When wurtzite BN (+2% [0001] uniaxial strain) is calculated with GW (G0W0 from LDA), the calculated electronic band gap is 7.00 eV. As measured, unstrained BN (phase not stated) has a band gap of 6.4 eV (300 K, indirect).
When inverse perovskite LiSrH3 is calculated with rVV10, the calculated smallest valence-to-conduction band gap at the same k-point is 3.010 eV.
We ran PBE on TiSi (space group Cmmm) (-1.5% biaxial strain in the (001) plane) and found that its volume is 14.3 Å^3/atom.
We ran PBEsol on W2RuFe3 (space group Ama2) (+1% equibiaxial strain in (010)) (remark: doubtful) and found that its a is 7.805 Å, its b-axis length is 8.096 Å, its lattice constant c is 4.805 Å, its calculated density is 13.92 g/cm³, its mean nearest-neighbor separation is 2.458 Å and its d_min(W–first shell) is 2.736 Å.
When a 2D form of V3GeSe8 (+1.2% equibiaxial in-plane strain) is calculated with PBE (remark: doubtful), the average DOS within approximately ±0.2 eV of the Fermi level is 0.536 states/eV per atom and the spin polarisation in the vicinity of the Fermi level is 14.62 %.
We ran HSE06@PBE on monoclinic Ga2O3 and found that its calculated electronic band gap is 4.01 eV. Experiment gives it a band gap of 4.6 eV (beta, monoclinic, powder, 300 K, diffuse reflectance).
When Au3Cu5O4 (space group C2) is calculated with PBEsol, the volume is 14.3 Å^3/atom.
We ran rigid-ion Morse (force field) on ordered Zn2Ge0.5Si0.5O4 (space group P3m1) and found that its volume is 10.7 Å^3/atom.
When La2ScAlO6 (space group C2/m) (+3% equibiaxial strain in (100)) is calculated with HSE06, the calculated electronic band gap is 5.12 eV.
We ran PBE on TiTaNb5Ru7 (space group Amm2) and found that its a is 3.079 Å, its b-axis length is 4.457 Å, its lattice constant c is 32.33 Å, its calculated density is 10.49 g/cm³ and its mean nearest-neighbor separation is 2.661 Å.
When ZnSiN2 (space group R-3m) (shear strain of +1.8% between the [0001] and [11-20] directions) is calculated with r2SCAN, the mean nearest-neighbor separation is 1.979 Å, the d_min(Si–first shell) is 1.915 Å and the longest Si–X distance (X = first-shell neighbor) is 1.915 Å.
We ran PBEsol on Mg2ZnPb2 (space group P2/c) (at the lattice parameters of Mg2ZnSn2) and found that its mean nearest-neighbor separation is 2.743 Å and its mean distance between the lead site and the 9 closest atoms is 3.145 Å.
When KCaI3 (space group P4/mbm) is calculated with r2SCAN, the a is 8.417 Å, the lattice constant c is 6.201 Å, the calculated density is 3.477 g/cm³ and the mean nearest-neighbor separation is 3.230 Å. In experiments on KCaI3 (Cmcm), the density is 3.81 g/cm³.
When ordered Mg0.5Cd0.5S (space group P4/mmm) is calculated with PET-OMat-S (machine-learned potential), the ΔHf is -0.95 eV/atom.
We ran optB88-vdW on β-NaS (pressurized to 2 GPa) and found that its volume is 21.0 Å^3/atom. As measured, NaS (R-3m) at ambient pressure has a volume of 26.23 Å³/atom (diffraction).
When ordered Zr0.25Ti0.75O2 (space group P-4m2) (-3.6% equibiaxial strain in (110)) is calculated with r2SCAN, the relative change in the (110) interplanar spacing is 4.054 %.
We ran SevenNet-0 (machine-learned potential) on CuBiO3 (space group R-3c) and found that its ΔHf is -0.81 eV/atom.
We ran PBEsol on L12-ordered CoNi3 and found that its volume is 10.4 Å^3/atom.
When β-GaN is calculated with RPBE+D3 (remark: without LO-TO splitting), the highest-frequency Γ mode without LO–TO splitting is 520 cm^-1. Experimentally, it has a highest zone-centre phonon of 552 cm⁻¹.
When TiTaAl6 (space group Cmmm) (+1.5% equibiaxial strain in (001)) is calculated with LDA, the longest Ta–X distance (X = first-shell neighbor) is 2.877 Å and the relative change in the (001) interplanar spacing is -0.347 %.
When ZrBr2 (space group Fm-3m) is calculated with r2SCAN, the average DOS within approximately ±0.2 eV of the Fermi level is 2.220 states/eV per atom and the Fermi-surface average of vF is 1.385 10⁵ m/s.
We ran PBE+D3(BJ) on ordered GaTe0.5Se0.5 (space group R3m) and found that its VRH shear modulus G is 18.84 GPa, its aggregate Young's modulus Y (VRH) is 46.53 GPa, its single-crystal elastic constant C11 is 80.50 GPa, its single-crystal elastic constant C12 is 20.19 GPa and its single-crystal elastic constant C13 is 12.38 GPa.
When NbMo2ReS8 (space group P-6m2) is calculated with LDA, the average DOS within approximately ±0.4 eV of the Fermi level is 0.397 states/eV per atom and the largest local magnetic moment (spin contribution) is 0.000 μB.
When Sn2SiGeO8 (space group Immm) (+3% biaxial strain in the (001) plane, other dimensions held) is calculated with r2SCAN, the hole eff. mass (directional harmonic avg.) is 1.472 m₀.